1. orthorhombic KNa2NpO5 (space group Immm, orthorhombic): r²SCAN computed VBM–CBM gap 1.37 eV
2. triclinic (C6H10N2)Br2 (space group P-1, triclinic): HSE06 computed VBM–CBM gap 4.73 eV
3. Na3Y2PaSe6 (space group C2/m): HSE06 computed VBM–CBM gap 0.00 eV
4. tetragonal CsRa2Cr2F11 (space group I4/mmm, tetragonal): HSE06 computed VBM–CBM gap 5.86 eV
5. tetragonal MgHg3Se4 (space group I-42m, tetragonal): HSE06 computed VBM–CBM gap 0.78 eV
6. monoclinic Ba3CrZr2O9 (space group C2/m, monoclinic): HSE06 computed VBM–CBM gap 2.13 eV
7. orthorhombic WMoS4 (space group Cmm2, orthorhombic): GW (G0W0@r²SCAN) computed VBM–CBM gap 1.51 eV; vs experiment: WMoS4 (alloy, P63/mmc): band gap 1.4 eV (photoluminescence at ambient conditions)
8. Ba2CuF7 (space group C2/c): HSE06 computed VBM–CBM gap 2.93 eV
9. monoclinic CrMnP2 (space group P21/m, monoclinic): HSE06 computed VBM–CBM gap 0.00 eV
10. Mg2Ru2Si (space group P4/mbm): r²SCAN computed VBM–CBM gap 0.00 eV
11. orthorhombic Sc3In5 (space group Cmmm, orthorhombic): r²SCAN computed VBM–CBM gap 0.00 eV
12. monoclinic C16H20O2P2 (space group P21/c, monoclinic): r²SCAN+rVV10 computed VBM–CBM gap 2.78 eV
13. orthorhombic BaAu2SnTe4 (space group I222, orthorhombic): HSE06 computed VBM–CBM gap 0.39 eV
14. hexagonal HfZrCSe (space group P63mc, hexagonal): r²SCAN computed VBM–CBM gap 0.00 eV
15. cubic Rb2ZnPdF6 (space group Fm-3m, cubic): r²SCAN computed VBM–CBM gap 1.57 eV
16. monoclinic Rb3Dy2HoO6 (space group C2/m, monoclinic): HSE06 (remark: 4f levels left out) computed VBM–CBM gap 5.08 eV